First-principles data

Formula  Symmetry  System  Method  Remark  Result  expt.
CuAu-ordered Ga2PAs  -  -2% equibiaxial strain in (001)  GW (G₀W₀@LDA)  -  theoretical band gap 1.50 eV  unstrained Ga2PAs (alloy, F-43m): band gap 2.0 eV (300 K)
α-Si3N4  P31c  -  DFT (PBEsol)  -  E_form -1.26 eV atom⁻¹  formation enthalpy -828.7 kJ/mol (powder, 298.15 K, fluorine combustion calorimetry)
rhombohedral ScInGa2S6  R3  -  DFT (PBEsol)  -  theoretical band gap 1.21 eV  -
monoclinic SnSi11  Cm  under 8 GPa  LAK  -  theoretical lowest direct bandgap 0.360 eV  -
tetragonal NiMn2Zn  P4/mmm  -  revPBE  -  theoretical band gap 0.00 eV  -
orthorhombic In4Ga2As3Sb3  Amm2  under 4.5 GPa  PBE+D4  -  density of states N(E) averaged over approximately E_F ± 0.4 eV 0.309 states/eV per atom  -
tetragonal In2PAs  P-4m2  +2.25% strain applied along the [001] axis  PET-OMat-S (machine-learned potential)  -  minimum optical phonon frequency ω_min at the Γ point (imaginary modes negative) 59.78 cm-1  -
orthorhombic PtNi2  Immm  -  DFT (PBE)  -  ρ 13.71 g/cm3; mean NN distance 2.575 Å; a 2.667 Å; b-axis lattice constant 3.617 Å; lattice parameter c 7.845 Å; mean distance d_avg of the 12 nearest atoms from the Pt site 2.619 Å  -
tetragonal TiWRu2  P4/mmm  -  MS2  -  density of states N(E) averaged over approximately E_F ± 0.2 eV 0.665 states/eV per atom; Fermi velocity averaged over the Fermi surface 4.623 10⁵ m/s  -
monoclinic InAl5N6  Cm  -  DFT (PBEsol)  doubtful  hole effective mass m_h* harmonically averaged over directions 0.968 m_0  -
trigonal In2AlN3  P-3m1  under 8 GPa  DFT (PBE)  without LO-TO splitting  highest phonon wavenumber at q = 0 (without LO–TO splitting) 618 cm-1  -
Ba2NbSnO6  P4/mmm  -  DFT (PBEsol)  doubtful  longest O–neighbour distance in the first coordination sphere 2.200 Å  -
In2VCS  P-6m2  -  SevenNet-0 (machine-learned potential)  -  minimum optical phonon frequency ω_min at the Γ point (imaginary modes negative) -146.1 cm-1  -
orthorhombic TiWGe2Si2  Amm2  -  r2SCAN meta-GGA  -  ρ 8.256 g/cm3; mean NN distance 2.655 Å; a 4.621 Å; b-axis lattice constant 4.637 Å; lattice parameter c 8.132 Å; mean distance d_avg of the 10 nearest atoms from the Ti site 2.681 Å  -
GaSe  -  sheet  DFT (PBE)  -  hole effective mass m_h* harmonically averaged over directions 3.166 m_0  -
orthorhombic MoRu3  Imm2  -0.75% strain applied along the [001] axis  DFT (PBE)  -  density of states N(E) averaged over approximately E_F ± 0.2 eV 0.849 states/eV per atom; Fermi velocity averaged over the Fermi surface 4.926 10⁵ m/s  -
cubic CdO  F-43m  -  MACE-MPA-0 (machine-learned potential)  -  VRH shear modulus G 17.81 GPa; VRH Young's modulus 50.09 GPa; energy relative to the rock-salt phase 21.76 meV atom⁻¹; ν_VRH 0.406; polycrystalline longitudinal elastic wave velocity v_l 4.254 km/s; speed of sound (shear waves, polycrystal) 1.689 km/s  -
orthorhombic CsPbBr3  -  -2.4% equibiaxial strain in (001)  PET-OMAD-S (machine-learned potential)  -  energy relative to the unstrained structure 3.809 meV atom⁻¹; average in-plane normal stress (+ tensile, − compressive) -0.730 GPa  -
tetragonal MnRu3Sn6  P-4c2  -  DFT (PBE)  -  E_form -0.04 eV atom⁻¹  -
hexagonal Ir2GaSb  P-6m2  -  DFT (PBE)  -  density of states N(E) averaged over approximately E_F ± 0.2 eV 0.397 states/eV per atom; Fermi velocity averaged over the Fermi surface 7.352 10⁵ m/s  -
monoclinic In3Al2As5  Cm  -  DFT-LDA  doubtful: the gap is so narrow that the bands may be inverted  hole effective mass m_h* harmonically averaged over directions 0.058 m_0  -
hexagonal Pt4Ge3Si3  P-6m2  -  DFT (PBEsol)  -  atomic volume 16.9 A^3/atom  -
trigonal Au2In6Sn  P-3m1  -2.4% equibiaxial strain in (0001)  SevenNet-0 (machine-learned potential)  -  atomic volume 26.7 A^3/atom  -
hexagonal MgZnGeSb2  P-6m2  -  PET-MAD-S 1.6 (machine-learned potential)  -  E_form -0.01 eV atom⁻¹  -